With PBEsol, we obtain for zinc-blende ZnS an average volume per atom of 19.2 Å³/atom. When it is measured, the volume is 20.51 Å³/atom (diffraction).
Calculations on WSnS₂Se₂ (P3m1) with rev-vdW-DF2 yield an average volume per atom of 21.5 Å³/atom.